{"formula": "delafossite silver aluminium oxide", "sg": "R3̄m", "case": "-2.4% [11̄00] uniaxial strain", "xc": "WC", "calculated band gap [eV]": 1.43, "experiment": "unstrained AgAlO2 (R-3m): optical gap 3.6 eV (powder, diffuse reflectance)"}
{"formula": "Ti₂Fe₂Rh₂InAl", "sg": "P4̄m2", "xc": "AM05", "calculated band gap [eV]": 0.00}
{"formula": "Sr₃Ni₂O₅", "sg": "Cmmm", "xc": "PBEsol", "calculated band gap [eV]": 0.00}
{"formula": "cubic perovskite rubidium trifluorocadmate", "xc": "r2SCAN", "calculated band gap [eV]": 3.90}
{"formula": "ZrScGa₄", "sg": "P6/mmm", "xc": "HSE06", "calculated band gap [eV]": 0.00}
{"formula": "delafossite CuInO2", "sg": "R-3m", "case": "+1.12% shear strain between [0001] and [11-20]", "xc": "HLE17", "calculated band gap [eV]": 0.88}
{"formula": "CdPbSSe", "sg": "R3m", "xc": "PBE0", "calculated band gap [eV]": 2.26}
{"formula": "Ba₆ZrO₈", "sg": "Fm3̄m", "xc": "WC", "calculated band gap [eV]": 2.65}